Simulation summary

When CoTiO3 (R-3) is calculated with DFT-PBE, the μ_spin(Co) is 2.43 μ_B. Experiment gives it an ordered moment of 3.08 μB (for Co, at 1.5 K, by neutron diffraction, on a powder).
We ran vdW-DF3-opt2 on Heusler Co2FeGe (Fm-3m) and found that its μ_spin(Co) is 1.35 μ_B and its μ_spin(Fe) is 2.79 μ_B. As measured, it has an ordered moment of 2.56 μB (for Fe, 5 K, powder neutron diffraction).
When tetragonal CoGa3 (P42/mnm) is calculated with vdW-DF-cx, the μ_spin(Co) is 0.00 μ_B.
We ran r²SCAN+rVV10 on spinel cobalt(II,III) oxide and found that its μ_spin(Co) is 2.33 μ_B. Measurements on Co3O4 (Fd-3m) find an ordered moment of 3.02 μB (normal spinel, for Co).
When hcp cobalt (P63/mmc) is calculated with revPBE, the μ_spin(Co) is 1.73 μ_B. Measurements on it find an ordered moment of 1.72 μB (for Co, 0 K, neutron diffraction).
When orthorhombic cobalt monophosphide is calculated with r²SCAN+D4, the μ_spin(Co) is 0.31 μ_B.
When Heusler Co2FeGa is calculated with LAK, the μ_spin(Co) is 1.60 μ_B and the μ_spin(Fe) is 3.12 μ_B.
We ran r²SCAN+D3 on CoNb2O6 (Pbcn) and found that its μ_spin(Co) is 2.55 μ_B.
We ran HSE06+D3 on L21 AlCo2Ti and found that its μ_spin(Co) is 1.46 μ_B. Measurements on AlCo2Ti (Fm-3m) find an ordered moment of 0.35 μB (for Co).
When alpha-cobalt(II) iodide is calculated with HSEsol, the μ_spin(Co) is 2.60 μ_B.
We ran DFT-HSE06 on shandite-type Co3S2Sn2 and found that its μ_spin(Co) is 1.29 μ_B. As measured, it has an ordered moment of 0.32 μB (rhombohedral shandite-type, kagome Co layers, single crystal, for Co, 2 K, bulk magnetization).
We ran DFT (LDA) on Co3S4 (Fd-3m) and found that its μ_spin(Co) is 0.00 μ_B.
When CoBr2 (P-3m1) is calculated with BLYP (remark: it relaxed far from the starting structure), the μ_spin(Co) is 2.45 μ_B. In the lab, it shows an ordered moment of 2.8 μB (for Co, neutron diffraction).
When Heusler Co2SiTi is calculated with BLYP, the μ_spin(Co) is 1.02 μ_B and the μ_spin(Ti) is 0.00 μ_B.
When cubic cobalt disulfide (Pa-3) is calculated with OFR2, the μ_spin(Co) is 0.94 μ_B. In the lab, it shows an ordered moment of 0.9 μB (pyrite, for Co, 2 K).
We ran PBE+U on monoclinic Co2Na7O6 (C2/c) and found that its μ_spin(Co) is 2.45 μ_B and its μ_spin(O) is 0.24 μ_B.